Calculated properties

HSE06 run on monoclinic PdSi2Se5 (Cm, No. 8) finished: calculated min. direct gap = 2.34 eV
HSE06 run on Hf3Ni4Sb4 (P-43m) finished: calculated min. direct gap = 1.29 eV
HSE06 run on hexagonal Li2BaCu2P2 (P63/mmc, No. 194) finished: calculated min. direct gap = 1.03 eV, theoretical density = 4.62 g/cm3, decomposition energy (negative if stable) = -16 meV/atom
GGA-PBE run on H2SO4 (C2/c) finished: calculated min. direct gap = 6.09 eV
HSE06 run on tetragonal KMnF5 (P4/mmm, No. 123) finished: calculated min. direct gap = 3.77 eV
HSE06 run on TlNO3 (Pmmn) finished: calculated min. direct gap = 4.42 eV
HSE06 run on RbBaHfTaO6 (F-43m) finished: calculated min. direct gap = 4.32 eV
HSE06 run on CaSiN2 (P212121) finished: calculated min. direct gap = 4.64 eV; vs observed: CaSiN2 (orthorhombic, Pbca): optical gap = 4.16 eV (approximate value, diffuse reflection spectrum)
r2SCAN+U run on monoclinic LiCuCoF6 (Pc, No. 7) finished: calculated min. direct gap = 0.66 eV
HSE06 run on CeZr2O6 (P42/nmc) finished: calculated min. direct gap = 4.01 eV
r²SCAN run on SrCa2As2 (P-3m1) finished: calculated min. direct gap = 2.30 eV
r2SCAN+U run on orthorhombic K3FeO4 (Pnma, No. 62) finished: calculated min. direct gap = 0.44 eV
HSEsol run on orthorhombic KPbBr3 (Cmcm, No. 63) finished: calculated min. direct gap = 4.37 eV, theoretical density = 4.86 g/cm3
HSE06 run on orthorhombic AlBN2 (Pna21, No. 33) finished: calculated min. direct gap = 6.55 eV
r²SCAN run on trigonal Bi2Ge2Te5 (P3m1, No. 156) finished: calculated min. direct gap = 0.47 eV
r2SCANh run on orthorhombic Ra2ZrTiO6 (Amm2, No. 38) finished: calculated min. direct gap = 4.49 eV, theoretical density = 7.84 g/cm3, decomposition energy (negative if stable) = -2 meV/atom
HSE06 run on tetragonal PdF4 (I41/a, No. 88) finished: calculated min. direct gap = 0.94 eV
HSE06 run on tetragonal BaTiN2 (P4/nmm, No. 129) finished: calculated min. direct gap = 2.02 eV, theoretical density = 5.60 g/cm3, decomposition energy (negative if stable) = -141 meV/atom
HSE06 run on wolframite-type GaNbO4 finished: calculated min. direct gap = 4.80 eV
HSE06 run on monoclinic Tl2Hg3Se4 (C2/c, No. 15) finished: calculated min. direct gap = 1.91 eV, calculated SOC-corrected band gap = 1.75 eV; vs observed: optical gap = 1.57 eV (at an unstated temperature)
HSE06 run on BaSiO3 (Pnma) finished: calculated min. direct gap = 5.93 eV
GGA-PBE run on beta-GaAlO3 finished: calculated min. direct gap = 3.07 eV; vs observed: GaAlO3 (alloy, R-3c): band gap = 6.45 eV (film, XPS energy-loss onset)
HSE06 run on tetragonal Cu2CdCl4 (P-42m, No. 111) finished: calculated min. direct gap = 2.51 eV, theoretical density = 3.67 g/cm3, decomposition energy (negative if stable) = 21 meV/atom
r²SCAN run on rhombohedral KLu(SeO4)2 (R-3, No. 148) finished: calculated min. direct gap = 4.69 eV